First-principles data

Formula & Symmetry & System & Functional & Atomic volume [Å^3/atom] & experiment \\
\hline
W3Mo & P42/mmc & - & DFT (PBE) & 16 & - \\
Ca4SeO3 & Pm-3m & - & PET-OMAD-S (machine-learned potential) & 17 & - \\
zinc oxide & - & biaxially strained by +3.6% in the (0001) plane & Tersoff (force field) & 12 & unstrained ZnO (P63mc): volume 11.90 Å³/atom (298 K, diffraction) \\
TiTaCu₂ & #225 & - & EAM (force field) & 14 & - \\
NbAs & I41md & - & PET-OMAD-S (machine-learned potential) & 17 & volume 17.39 Å³/atom (diffraction) \\
Li₂PtGa & #216 & - & optB88-vdW & 14 & volume 13.97 Å³/atom (diffraction) \\
platinum & - & - & r2SCAN meta-GGA & 15 & volume 15.08 Å³/atom (diffraction) \\
rock-salt PbSe & Fm-3m & - & GFN1-xTB (tight binding) & 26 & volume 28.45 Å³/atom (120 K, diffraction) \\